Computed values

r2SCAN gives hexagonal Cr2SbTe [P-6m2] ((0001) biaxial strain, ε = -2.4%) a unit-cell edge length a of 3.959 angstrom, a unit-cell parameter c of 6.414 angstrom, a volumetric mass density of 6.740 g/cc, a mean nearest-neighbour distance of 2.778 angstrom, a shortest Te–X distance (X in the first shell) of 2.820 angstrom and a distance from Te to its farthest first-shell neighbor of 2.820 angstrom.
PBE gives trigonal MgCdZn2S4 [P3m1] a unit-cell edge length a of 3.977 angstrom, a unit-cell parameter c of 13.06 angstrom, a volumetric mass density of 3.673 g/cc and a mean nearest-neighbour distance of 2.399 angstrom.
PBE predicts that orthorhombic SrCo4B [Pnma] has a unit-cell edge length a of 5.500 angstrom, a cell parameter along the b axis of 5.349 angstrom and a unit-cell parameter c of 10.98 angstrom.
PBEsol gives FePd [Pm-3m] (remark: not the ground state) a unit-cell edge length a of 3.000 angstrom, a volumetric mass density of 9.979 g/cc, a mean nearest-neighbour distance of 2.598 angstrom, a shortest Fe–X distance (X in the first shell) of 2.598 angstrom and a distance from Fe to its farthest first-shell neighbor of 2.598 angstrom.
rev-vdW-DF2 predicts that tetragonal CuSnO2 [P4/nmm] has a unit-cell edge length a of 3.825 angstrom, a unit-cell parameter c of 8.050 angstrom, a volumetric mass density of 6.043 g/cc and a mean nearest-neighbour distance of 2.024 angstrom.
LDA gives monoclinic Mg2Sc2AlGaO8 [Pm] a unit-cell edge length a of 5.614 angstrom, a cell parameter along the b axis of 3.240 angstrom, a unit-cell parameter c of 8.445 angstrom, a volumetric mass density of 4.026 g/cc, a mean nearest-neighbour distance of 1.926 angstrom and a β (conventional cell) of 102.8 degrees.
PBEsol predicts that orthorhombic CoNiSi2 [Pmc2_1] ((001) biaxial strain, ε = -1.6%) has a unit-cell edge length a of 3.057 angstrom, a cell parameter along the b axis of 5.658 angstrom, a unit-cell parameter c of 5.273 angstrom, a volumetric mass density of 6.328 g/cc, a mean nearest-neighbour distance of 2.250 angstrom and a shortest Ni–X distance (X in the first shell) of 2.271 angstrom.
PBEsol gives pre-perovskite PbTiO3 [I4/m] a unit-cell edge length a of 12.39 angstrom, a unit-cell parameter c of 3.771 angstrom, a volumetric mass density of 6.956 g/cc, a mean nearest-neighbour distance of 1.914 angstrom and a minimum distance from Pb to any other atom of 2.233 angstrom. As measured, PbTiO3 (I4/m) has a = 12.385, c = 3.82 Å (293 K, synchrotron powder diffraction). As measured, PbTiO3 (macedonite, tetragonal, P4mm) has a density of 7.82 g/cm³ (natural mineral).
PBE predicts that ScRuPd [Imma] has a unit-cell edge length a of 4.970 angstrom, a cell parameter along the b axis of 5.246 angstrom, a unit-cell parameter c of 7.806 angstrom, a volumetric mass density of 8.240 g/cc and a mean nearest-neighbour distance of 2.689 angstrom.
PBEsol predicts that rhombohedral Li2TaNbO6 [R3] (under uniaxial strain of +2.4% in the [11-20] direction) has a unit-cell edge length a of 5.156 angstrom, a unit-cell parameter c of 13.71 angstrom, a volumetric mass density of 5.975 g/cc, a mean nearest-neighbour distance of 1.935 angstrom, a shortest Ta–X distance (X in the first shell) of 1.902 angstrom and a distance from Ta to its farthest first-shell neighbor of 2.102 angstrom.
PBE gives a nanosheet of BiSbSTe2 a unit-cell edge length a of 4.254 angstrom, a mean nearest-neighbour distance of 2.950 angstrom and a thickness excluding van der Waals radii of 7.221 angstrom.
PBEsol gives monoclinic IrNi3GeSi3 [Pm] ((001) biaxial strain, ε = +0.75%) a unit-cell edge length a of 5.265 angstrom, a cell parameter along the b axis of 3.416 angstrom, a unit-cell parameter c of 5.761 angstrom, a volumetric mass density of 8.418 g/cc, a mean nearest-neighbour distance of 2.323 angstrom and a shortest Ge–X distance (X in the first shell) of 2.316 angstrom.
PBEsol gives tetragonal Sr2TiNbO6 [P4/mmm] a unit-cell edge length a of 3.963 angstrom, a unit-cell parameter c of 7.918 angstrom, a volumetric mass density of 5.501 g/cc, a mean nearest-neighbour distance of 2.124 angstrom, a shortest O–X distance (X in the first shell) of 1.966 angstrom and a distance from O to its farthest first-shell neighbor of 1.993 angstrom.
PBEsol predicts that hexagonal Na3Ba3BiP2 [P-6] has a unit-cell edge length a of 8.119 angstrom, a unit-cell parameter c of 4.774 angstrom, a volumetric mass density of 4.581 g/cc, a mean nearest-neighbour distance of 3.156 angstrom, a shortest P–X distance (X in the first shell) of 3.061 angstrom and a distance from P to its farthest first-shell neighbor of 3.349 angstrom.
r2SCAN predicts that monoclinic Ga2In2AsSb3 [Pm] ((100) biaxial strain, ε = -3%) has a unit-cell edge length a of 7.725 angstrom, a cell parameter along the b axis of 4.277 angstrom, a unit-cell parameter c of 7.417 angstrom, a volumetric mass density of 5.784 g/cc, a mean nearest-neighbour distance of 2.572 angstrom and a shortest In–X distance (X in the first shell) of 2.623 angstrom.
PBE gives orthorhombic SrCoSn [Pnma] a unit-cell edge length a of 7.957 angstrom, a cell parameter along the b axis of 4.800 angstrom and a unit-cell parameter c of 7.249 angstrom.
PBEsol predicts that fluorite-type CoSi2 [Fm-3m] has a unit-cell edge length a of 5.313 angstrom, a volumetric mass density of 5.098 g/cc, a mean nearest-neighbour distance of 2.301 angstrom, a shortest Si–X distance (X in the first shell) of 2.301 angstrom and a distance from Si to its farthest first-shell neighbor of 2.301 angstrom. Experiment gives it a = 5.356 Å (CaF2 structure, 298 K) and a density of 4.95 g/cm³ (cubic).
PBE+D3(BJ) gives orthorhombic W3MoS6Se2 [Imm2] ((010) biaxial strain, ε = +2%) a unit-cell edge length a of 3.248 angstrom, a cell parameter along the b axis of 24.50 angstrom, a unit-cell parameter c of 5.618 angstrom, a volumetric mass density of 7.412 g/cc, a mean nearest-neighbour distance of 2.439 angstrom and a shortest S–X distance (X in the first shell) of 2.412 angstrom.
r2SCAN gives rhombohedral InGaS3 [R3c] ((0001) biaxial strain, ε = -3%) a unit-cell edge length a of 6.195 angstrom, a unit-cell parameter c of 17.54 angstrom, a volumetric mass density of 4.798 g/cc, a mean nearest-neighbour distance of 2.387 angstrom, a shortest Ga–X distance (X in the first shell) of 2.355 angstrom and a distance from Ga to its farthest first-shell neighbor of 2.584 angstrom.
r2SCAN predicts that alpha-CsSnI3 (under uniaxial strain of +2.4% in the [111] direction) has a unit-cell edge length a of 6.258 angstrom, a volumetric mass density of 4.288 g/cc, a mean nearest-neighbour distance of 3.378 angstrom, a shortest Cs–X distance (X in the first shell) of 4.376 angstrom, a distance from Cs to its farthest first-shell neighbor of 4.473 angstrom and a mean transverse strain ε_trans of -0.857 %. Measurements on unstrained CsSnI3 (α, cubic perovskite, Pm-3m) find a = 6.219 Å (high-temperature phase, stable above 426 K).
PBEsol predicts that orthorhombic Mg3CdN2I2 [Cmm2] (under uniaxial strain of +0.8% in the [010] direction) has a unit-cell edge length a of 7.449 angstrom, a cell parameter along the b axis of 7.677 angstrom, a unit-cell parameter c of 6.187 angstrom, a volumetric mass density of 4.385 g/cc, a mean nearest-neighbour distance of 2.269 angstrom and a shortest Mg–X distance (X in the first shell) of 2.047 angstrom.
r2SCAN gives rhombohedral Al2O3 [R3m] a unit-cell edge length a of 3.003 angstrom, a unit-cell parameter c of 17.34 angstrom, a volumetric mass density of 3.751 g/cc, a mean nearest-neighbour distance of 1.864 angstrom, a shortest Al–X distance (X in the first shell) of 1.734 angstrom and a distance from Al to its farthest first-shell neighbor of 1.985 angstrom. As measured, Al2O3 (phase not stated) has a density of 3.95 g/cm³.
PBE+U gives orthorhombic LiEuGdTe3 [Pnma] a unit-cell edge length a of 11.61 angstrom, a cell parameter along the b axis of 4.458 angstrom and a unit-cell parameter c of 14.58 angstrom.
rev-vdW-DF2 predicts that monoclinic Sn2Ge2Se3Te [Pm] (under uniaxial strain of -0.8% in the [010] direction) has a unit-cell edge length a of 4.667 angstrom, a cell parameter along the b axis of 4.054 angstrom, a unit-cell parameter c of 11.34 angstrom, a volumetric mass density of 5.785 g/cc, a mean nearest-neighbour distance of 2.712 angstrom and a shortest Sn–X distance (X in the first shell) of 2.790 angstrom.
PBEsol predicts that MnCoNi6 [P4/mmm] (+1% uniaxial strain along [001]) has a unit-cell edge length a of 3.473 angstrom, a unit-cell parameter c of 7.073 angstrom, a volumetric mass density of 9.071 g/cc, a mean nearest-neighbour distance of 2.451 angstrom, a shortest Co–X distance (X in the first shell) of 2.450 angstrom and a distance from Co to its farthest first-shell neighbor of 2.456 angstrom.
r2SCAN+rVV10 predicts that rhombohedral GeSb2S4 [R3m] has a unit-cell edge length a of 3.836 angstrom, a unit-cell parameter c of 38.42 angstrom, a volumetric mass density of 4.522 g/cc, a mean nearest-neighbour distance of 2.640 angstrom and a minimum distance from Ge to any other atom of 2.502 angstrom.
rev-vdW-DF2 gives a nanosheet of CdPb3O4 a unit-cell edge length a of 4.131 angstrom, a mean nearest-neighbour distance of 2.303 angstrom, a thickness excluding van der Waals radii of 6.525 angstrom, a shortest O–X distance (X in the first shell) of 2.197 angstrom and a distance from O to its farthest first-shell neighbor of 2.369 angstrom.
PBEsol gives tetragonal Fe2PtPd [I4/mmm] a unit-cell edge length a of 3.790 angstrom, a unit-cell parameter c of 7.399 angstrom, a volumetric mass density of 12.91 g/cc and a mean nearest-neighbour distance of 2.648 angstrom.
PBE gives monoclinic RbAgAu6S4 [Cm] (under uniaxial strain of +2% in the [010] direction) a unit-cell edge length a of 17.13 angstrom, a cell parameter along the b axis of 4.583 angstrom, a unit-cell parameter c of 8.624 angstrom, a volumetric mass density of 7.376 g/cc, a mean nearest-neighbour distance of 2.462 angstrom and a shortest Ag–X distance (X in the first shell) of 2.478 angstrom.
r2SCAN predicts that antifluorite Li2O (under 8 GPa) has a unit-cell edge length a of 4.464 angstrom, a volumetric mass density of 2.231 g/cc, a mean nearest-neighbour distance of 1.933 angstrom, a shortest Li–X distance (X in the first shell) of 1.933 angstrom, a distance from Li to its farthest first-shell neighbor of 1.933 angstrom and a volume change of -6.960 %. When Li2O (CaF2 type, Fm-3m) at ambient pressure is measured, the density is 2.013 g/cm³. When Li2O (antifluorite, Fm-3m) at ambient pressure is measured, a = 4.628 Å.
PBEsol gives monoclinic Ta2TiVC4 [C2/m] a unit-cell edge length a of 10.11 angstrom, a cell parameter along the b axis of 3.075 angstrom, a unit-cell parameter c of 5.323 angstrom, a volumetric mass density of 10.37 g/cc, a mean nearest-neighbour distance of 2.147 angstrom and a β (conventional cell) of 100.1 degrees.
r2SCAN+D3(BJ) gives monoclinic NbBr4 [C2/m] ((100) biaxial strain, ε = +3%) a unit-cell edge length a of 12.37 angstrom, a cell parameter along the b axis of 7.377 angstrom, a unit-cell parameter c of 8.930 angstrom, a volumetric mass density of 4.621 g/cc, a mean nearest-neighbour distance of 2.538 angstrom and a shortest Br–X distance (X in the first shell) of 2.464 angstrom. Experiment gives NbBr4 (C2/m) b = 7.182 Å (298 K, powder X-ray diffraction, on the paper's own axes). Experiment gives unstrained NbBr4 (orthorhombic) a density of 4.65 g/cm³.